{"compound": "RbAu2PSe4", "space_group": "I222", "method": "DD-r²SCANH+SOC", "calculated minimum direct band gap [eV]": 2.695}
{"compound": "ordered K0.25Rb0.75LiTe", "space_group": "I4mm", "system": "under biaxial strain of -1.5% in the (001) plane", "method": "DFT (LDA)", "calculated minimum direct band gap [eV]": 2.416}
{"compound": "pseudobrookite Sc2TiO5", "system": "+2.4% biaxial strain parallel to (001), zero out-of-plane strain", "method": "DFT-HSE06", "calculated minimum direct band gap [eV]": 4.816}
{"compound": "coesite (silica)", "space_group": "C2/c", "system": "under uniaxial strain of -2.4% in the [001] direction", "method": "DD-RSH-CAM", "remark": "doubtful: a label or description may not fit the structure that was computed", "calculated minimum direct band gap [eV]": 10.66, "experiment": "unstrained SiO2 (P42/mnm): optical gap = 8.75 eV (single crystal, 290 K, optical absorption threshold)"}
{"compound": "TiMnIrSn", "space_group": "F-43m", "method": "AM05", "remark": "doubtful: the gap is so narrow that the bands may be crossed or inverted", "calculated minimum direct band gap [eV]": 0.194}
{"compound": "LiLu2NbO6", "space_group": "P21/c", "system": "-0.8% biaxial strain in the (010) plane", "method": "HISS+SOC", "calculated minimum direct band gap [eV]": 6.072}
{"compound": "BaCuBiS3", "space_group": "P21/m", "method": "DFT-PBEsol", "calculated minimum direct band gap [eV]": 0.955}
{"compound": "BaCr2O5", "space_group": "Pmmn", "method": "HSEsol", "calculated minimum direct band gap [eV]": 2.708, "largest atomic spin magnetic moment [μ_B]": 1.640}
{"compound": "C2Cl4N3P", "space_group": "Cmcm", "system": "at 1.5 GPa", "method": "HSE06+D3", "calculated minimum direct band gap [eV]": 4.801, "hole effective mass (harmonic mean over directions) [m₀]": 1.494}
{"compound": "arsenic(III) chloride (AsCl3)", "space_group": "R-3", "system": "at a pressure of 2 GPa", "method": "HSE06+D3", "calculated minimum direct band gap [eV]": 4.746}
{"compound": "Al4ZrTi2O12", "space_group": "R-3", "system": "under uniaxial strain of +1.5% in the [11-20] direction", "method": "DFT-HSE06", "calculated minimum direct band gap [eV]": 4.921}
{"compound": "cadmium hafnate (CdHfO3)", "space_group": "R-3", "method": "GW (G₀W₀@r²SCAN)", "calculated minimum direct band gap [eV]": 4.715}